CoPt in Pmma, No. 51
functional: hybrid DFT (HSE06)
remark: not the ground state
density of states within about 0.4 eV of the Fermi level: 0.338 states/eV per atom
largest spin moment on one atom: 2.461 μB
experimental value: CoPt (P4/mmm): ordered moment 1.7 μB (powder, for Co, neutron diffraction)

Ti2Ta2Cr in P-1, No. 2
functional: DFT-LDA
density of states within about 0.4 eV of the Fermi level: 1.312 states/eV per atom

HfSnSe2Te2 in C2/m
functional: HISS
density of states within about 0.4 eV of the Fermi level: 0.100 states/eV per atom

LaAgInGa2 in C2, No. 5
functional: DFT (r2SCAN)
density of states within about 0.4 eV of the Fermi level: 0.296 states/eV per atom
highest zone-centre vibration of the computed cell: 221.2 cm⁻¹

ordered Cd0.75Hg0.25SbAs in R3m, No. 160, (0001)-plane biaxial strain: +3%
functional: AM05
density of states within about 0.4 eV of the Fermi level: 0.397 states/eV per atom
mean in-plane stress, positive in tension: 2.000 GPa

Zn2HgTe3 in I2_12_12_1, No. 24
functional: mBEEF
density of states within about 0.4 eV of the Fermi level: 0.054 states/eV per atom

PdGa in Pm-3m, No. 221
functional: DFT (PBEsol)
density of states within about 0.4 eV of the Fermi level: 0.347 states/eV per atom
highest zone-centre vibration of the computed cell: 194.7 cm⁻¹

TaW3Se7Te in P3m1, No. 156
functional: r2SCAN+D3(BJ)
density of states within about 0.4 eV of the Fermi level: 0.232 states/eV per atom